Calculations on monoclinic KInP2S7 in C2, monoclinic with PBEsol yield an electron band mass of 1.31 m_0. Calculations on Ba4SbNbS8 in C2/m (-2.4% uniaxial strain along [010]) with PBE yield an energy relative to the unstrained structure of 4.853 meV/atom and an axial stress under uniaxial loading (tensile positive) of -2.465 GPa. With r2SCAN, we obtain for trigonal intermetallic AgAuCuSn in P3m1, trigonal (-1% (0001) biaxial strain) a N(E) within ~0.2 eV of E_F of 0.378 states/eV per atom, a ⟨v_F⟩ of 9.390 10⁵ m/s and an avg. in-plane stress (+ = tension) of -1.365 GPa. Calculations on tetragonal LaOBiS2 with PBE+D3(BJ) yield an E_form of -1.89 eV per atom. Calculations on wurtzite mercury(II) selenide with Stillinger-Weber (force field) yield a volume of 28.1 A^3/atom. Measurements on HgSe (F-43m) find a volume of 28.15 Å³/atom (diffraction). Calculations on tetragonal zirconium oxide sulfide (ZrOS) in I-4m2, tetragonal with SevenNet-0 (machine-learned potential) yield a volume of 19.9 A^3/atom. As measured, ZrOS (P213) has a volume of 15.40 Å³/atom (diffraction). Calculations on orthorhombic tungsten(IV) telluride (uniaxially strained by +1% along [010]) with PBE+D3(BJ) yield a distance from tungsten to the furthest atom in its first coordination sphere of 2.852 Å and an average strain perpendicular to the loading direction of -0.393 %. With SCAN, we obtain for SnSi3 in Pmma a N(E) within ~0.2 eV of E_F of 0.126 states/eV per atom. Calculations on tetragonal tin aluminum hafnium oxide (SnAl2HfO6) in P4/mmm, tetragonal with PBE (remark: without LO-TO splitting) yield a maximum zone-center phonon frequency (no LO-TO splitting) of 822 1/cm. Calculations on rhombohedral magnesium cerium ruthenium oxide (MgCeRu2O6) in R32, rhombohedral (at 2 GPa) with PBEsol yield a volume of 10.8 A^3/atom. With PBE, we obtain for Ag2CO3 in P-1 an electron band mass of 0.79 m_0. With HSE06, we obtain for tetragonal barium silicide (Ba3Si2) in P43212, tetragonal a calculated energy band gap of 0.83 eV. Calculations on rhombohedral NaScPBr in R3m, rhombohedral with MACE-MPA-0 (machine-learned potential) (remark: without LO-TO splitting) yield a maximum zone-center phonon frequency (no LO-TO splitting) of 288 1/cm. Calculations on hexagonal cadmium(II) telluride (+2% (11-20) biaxial strain) with PBEsol yield an energy relative to the unstrained structure of 4.942 meV/atom and an avg. in-plane stress (+ = tension) of 1.259 GPa. With PBEsol, we obtain for hexagonal barium platinum antimonide (BaPtSb) in P-6m2, hexagonal (remark: doubtful) a ⟨v_F⟩ of 4.398 10⁵ m/s. Calculations on hexagonal titanium niobium boride (TiNbB4) in P6/mmm, hexagonal with PBEsol yield an E_form of -0.98 eV per atom. With LDA (VWN), we obtain for cubic ruthenium manganese cobalt silicide (RuMnCoSi) in F-43m, cubic a magnetization M of 1.00 Bohr magnetons per atom. When RuMnCoSi (alloy, Fm-3m) is measured, the saturation moment per atom is 0.98 μB (3 K, vibrating sample magnetometry). Calculations on CsCl-type CaHg with WC+SOC yield a calculated energy band gap of 0.00 eV. As measured, CaHg (Pm-3m) has a band gap of 0 eV (B2 (CsCl type), a metal, no gap). With HSE06@PBE, we obtain for BeIBr in Ima2 (-1.2% biaxial strain in the (001) plane) a calculated smallest valence-to-conduction band gap at the same k-point of 5.489 eV. Calculations on trigonal intermetallic NiZnGa2 in P-3m1, trigonal (at 6 GPa) with PBEsol yield a volumetric strain of -5.673 %. Calculations on a 2D sheet of MnFeP2Te6 with PBEsol (remark: doubtful) yield a Fermi-level density of states of 0.565 states/eV per atom, a spin polarization around the Fermi energy of -41.26 % and a maximum local spin moment of 3.008 μ_B. With r2SCAN, we obtain for rhombohedral InSbNi2O6 in R3, rhombohedral (-2% (0001) biaxial strain) a magnetization M of 0.00 Bohr magnetons per atom. Calculations on trigonal BaAlSiH in P3m1, trigonal (-1.6% (0001) biaxial strain) with PBEsol yield a lattice constant a of 4.231 Å, a lattice constant c of 5.141 Å, a ρ_calc of 4.030 g cm⁻³, a mean nearest-neighbour (NN) spacing of 2.123 Å, a distance from hydrogen to the closest atom in its first coordination shell of 1.746 Å and a distance from hydrogen to the furthest atom in its first coordination sphere of 1.746 Å. In the lab, unstrained BaAlSiH (P3m1) shows a = 4.309 Å (powder). With PBEsol, we obtain for tetragonal NaLiAsPN4 in I-4, tetragonal (+1.5% strain along [001], no Poisson relaxation) a mean nearest-neighbour (NN) spacing of 1.826 Å, a distance from nitrogen to the closest atom in its first coordination shell of 1.652 Å and a distance from nitrogen to the furthest atom in its first coordination sphere of 1.814 Å. With GFN1-xTB (tight binding), we obtain for Ga5ScN6 in R3 a lowest zone-center optical phonon frequency (negative if imaginary) of 84.02 1/cm. Calculations on In4Sb3P in P-43m with PBEsol yield a G_H of 22.24 GPa, an aggregate Young's modulus Y (VRH) of 57.70 GPa, an elastic modulus C11 of 67.65 GPa, an elastic modulus C12 of 37.29 GPa, an elastic modulus C44 of 28.73 GPa and a polycrystalline Poisson's ratio ν (Hill average) of 0.297. Calculations on trigonal Si2SbAsTe5 in P3m1, trigonal (P3m1 site ordering, fraction of unlike pairs = 10%) with LDA (remark: doubtful: it includes the strain energy of another functional's geometry) yield a total energy with respect to the P3m1 configuration with 20% unlike-atom pairs of 5.124 meV/atom. Calculations on NbRu in R-3m with PET-MAD-S 1.6 (machine-learned potential) (remark: doubtful: it relaxed to a cell whose proportions differ from the given one's by over 8%) yield an E − E(CsCl-type) of 203.1 meV/atom. With PET-OMAD-S (machine-learned potential), we obtain for monoclinic intermetallic RbYAl8 in C2/m, monoclinic (remark: without LO-TO splitting) a maximum zone-center phonon frequency (no LO-TO splitting) of 377 1/cm. With PBEsol, we obtain for Ca2WTeO8 in I-4 (-3% biaxial strain in the (100) plane) a calculated smallest valence-to-conduction band gap at the same k-point of 2.428 eV. With PBEsol, we obtain for high quartz (silicon(IV) oxide) (uniaxially strained by +1.5% along [1-100]) an average strain perpendicular to the loading direction of -0.493 %. Calculations on orthorhombic SnSi3C2Ge2 in Pmm2, orthorhombic (uniaxially strained by +1.5% along [010]) with PBEsol yield a distance from germanium to the furthest atom in its first coordination sphere of 2.439 Å and an average strain perpendicular to the loading direction of -0.447 %.